Task: estimate the SevenNet-l3i5 (machine-learned potential) result for monoclinic CaBiBO4 in C2/m (remark: without LO-TO splitting).
Answer: highest optical phonon frequency at Γ 1288 1/cm

Q: What does DFT-PBEsol give for Rb4KH5 in R-3m (on the lattice of Cs4KH5) (remark: without LO-TO splitting)?
A: The highest optical phonon frequency at Γ is 661 1/cm.

Q: What does DFT (r2SCAN) give for Ti4Mn in I4/m (remark: without LO-TO splitting)?
A: The highest optical phonon frequency at Γ is 290 1/cm.

Q: What does SevenNet-l3i5 (machine-learned potential) give for tetragonal WMoPt4 in P4/mmm (+0.8% axial strain in the [001] direction) (remark: without LO-TO splitting)?
A: The highest optical phonon frequency at Γ is 210 1/cm.

Q: What does EAM (force field) give for monoclinic PtAu5 in C2/m (P = 8 GPa) (remark: without LO-TO splitting)?
A: The highest optical phonon frequency at Γ is 152 1/cm.

Task: estimate the DFT-PBEsol result for tetragonal CaPdGa2Sn in I4mm (remark: without LO-TO splitting).
Answer: highest optical phonon frequency at Γ 188 1/cm

Q: What does DFT-PBEsol give for K3Ta2BiO9 in P-3m1 (+1.5% biaxial strain in the (0001) plane) (remark: without LO-TO splitting)?
A: The highest optical phonon frequency at Γ is 842 1/cm.

Q: What does PET-OMat-S (machine-learned potential) give for trigonal Mg2CdZn3Te6 in P3m1 (remark: without LO-TO splitting)?
A: The highest optical phonon frequency at Γ is 278 1/cm.

Task: estimate the PET-MAD-S 1.6 (machine-learned potential) result for tetragonal strontium titanium oxide in I4/mcm (remark: without LO-TO splitting).
Answer: highest optical phonon frequency at Γ 816 1/cm
In experiments on SrTiO3 (cubic perovskite, Pm-3m), the highest zone-centre phonon is 546 cm⁻¹ (earlier experimental reports).

Task: estimate the EAM (force field) result for orthorhombic Mo5Al in Cmmm (remark: without LO-TO splitting).
Answer: highest optical phonon frequency at Γ 301 1/cm

Q: What does DFT-PBEsol give for rhombohedral Ca2HgO3 in R-3m (remark: without LO-TO splitting)?
A: The highest optical phonon frequency at Γ is 679 1/cm.

Q: What does PET-MAD-S 1.6+D3(BJ) (machine-learned potential) give for trigonal Hf2PtS5Se in P3m1 (-1% axial strain in the [1-100] direction) (remark: without LO-TO splitting)?
A: The highest optical phonon frequency at Γ is 339 1/cm.

Q: What does hybrid DFT (HSE06) give for Ca2Rh2Hg in Immm (remark: without LO-TO splitting)?
A: The highest optical phonon frequency at Γ is 212 1/cm.

Q: What does PET-OMAD-S+D3(BJ) (machine-learned potential) give for tetragonal CsKTe in P4/nmm (remark: without LO-TO splitting)?
A: The highest optical phonon frequency at Γ is 145 1/cm.

Q: What does DFT (r2SCAN) give for CdRh2Sn in Fm-3m (remark: without LO-TO splitting)?
A: The highest optical phonon frequency at Γ is 180 1/cm.

Q: What does DFT-PBEsol give for rhombohedral Ga3AlB3N7 in R3m (P = 4 GPa) (remark: without LO-TO splitting)?
A: The highest optical phonon frequency at Γ is 1211 1/cm.